titanium orthosilicate (space group Cmmm, no. 65) (constrained to the SnSiO4 lattice) was studied in MACE-MPA-0 (machine-learned potential), where its frequency of the lowest Γ-point optical mode (negative values denote imaginary frequencies) equals -65.88 1/cm.
Within HSEsol, MgZn3O4 (space group Pmc21, no. 26) (ordered, space group Pmc21, 33% unlike pairs) is found to have a calculated band-gap energy of 2.8 eV. When Mg0.25Zn0.75O (alloy, wurtzite, P63mc) is measured, the band gap is 3.8 eV (film, 300 K, optical absorption).
Within GFN1-xTB (tight binding), PtCu6 (space group R-3m) (remark: without LO-TO splitting) is found to have a highest phonon wavenumber at q = 0 (without LO–TO splitting) of 158 1/cm.
Sr2TiNbO6 (space group P4/mmm, no. 123) (biaxially strained by -2.4% in the (110) plane) was studied in PBEsol, where its lattice strain perpendicular to the (110) planes equals 1.861 %.
Within PET-OMat-S (machine-learned potential), SnPbSeTe (space group Pmm2, no. 25) is found to have an E_f of -0.4 eV per atom.
K2NaCl3 (space group P-3m1, no. 164) ((0001) biaxial strain, ε∥ = +1.5%, ε⊥ = 0) was studied in GW (G₀W₀@LDA), where its calculated smallest direct gap equals 7.936 eV.
Within HSE06, In3GaP3Sb (space group Pmm2, no. 25) is found to have a calculated band-gap energy of 0.6 eV.
Hf3As4 (space group I-43d) was studied in r2SCAN, where its E_f equals -0.9 eV per atom.
ferroelectric lithium niobate (space group R3c, no. 161) (-1% [1-100] uniaxial strain) was studied in r2SCAN, where its low-frequency dielectric constant equals 34. Measurements on unstrained LiNbO3 (R3c) find a static permittivity of 28 (single crystal, 298 K, component along modulating field).
Within MACE-MPA-0 (machine-learned potential), CdZnGa4O8 (space group F-43m, no. 216) is found to have a GH of 60.18 GPa, an E_Hill of 160.2 GPa, an elastic stiffness coefficient c11 of 203.8 GPa, an elastic stiffness coefficient c12 of 135.1 GPa, an elastic stiffness coefficient c44 of 87.60 GPa and a Poisson's ratio (Hill) of 0.331.
TiAgAl2 (space group P4/mmm, no. 123) was studied in PBEsol, where its product of resistivity and electron mean free path in the ab plane equals 17.37 10⁻¹⁶ Ω m² and its product of resistivity and electron mean free path along the c direction equals 10.12 10⁻¹⁶ Ω m².
bismuth arsenate (space group P-4m2, no. 115) was studied in WC, where its calculated band-gap energy equals 0.0 eV.
Within PBE, ZrTi3Si2Ge2 (space group Pmm2) is found to have an atomic volume of 16 Å³/atom.
AgZn (space group P4/mmm, no. 123) (optimized from a Cmmm geometry) was studied in PBEsol, where its calculated band-gap energy equals 0.0 eV. In experiments on AgZn (phase not stated), the band gap is 0 eV (metallic, no gap).
Al4As3Sb (space group R3m, no. 160) (at 8 GPa) was studied in PBE, where its harmonic average of the effective mass of holes over crystal directions equals 0.273 m_0.
Within PET-OMAD-S (machine-learned potential), PbSi2CGe2 (space group P3m1, no. 156) (remark: without LO-TO splitting) is found to have a highest phonon wavenumber at q = 0 (without LO–TO splitting) of 802 1/cm.
CdHgSeTe (space group Pmm2, no. 25) (biaxially strained by -1% in the (001) plane) was studied in PBE, where its atomic volume equals 33 Å³/atom.
Within PBEsol, TiVMoSi6 (space group P2, no. 3) is found to have an E_f of -0.6 eV per atom.
Within PBEsol, BaPbLaPO6 (space group F-43m) (+3% biaxial strain in the (001) plane, other dimensions held) is found to have an avg. in-plane stress (+ = tension) of 9.259 GPa.
SrCo2Ge2 (space group I4/mmm, no. 139) was studied in PBEsol, where its atomic volume equals 17 Å³/atom.
Mo2PtNiSi4 (space group Pm, no. 6) was studied in PBE (remark: doubtful: it includes the strain energy of another functional's geometry), where its E_f equals -0.3 eV per atom.
Within RPBE, GeSi3 (space group P3m1) (-2.4% biaxial strain in the (0001) plane) is found to have an elastic strain energy of 16.21 meV per atom and an avg. in-plane stress (+ = tension) of -5.166 GPa.
BiAlPAs (space group Cc, no. 9) was studied in PET-OMat-S (machine-learned potential), where its compression modulus equals 43 GPa.
Within SevenNet-0+D3(BJ) (machine-learned potential), Hf5S6Se4 (space group P3m1, no. 156) (biaxially strained by -1% in the (0001) plane) is found to have an elastic strain energy of 2.010 meV per atom and an avg. in-plane stress (+ = tension) of -1.466 GPa.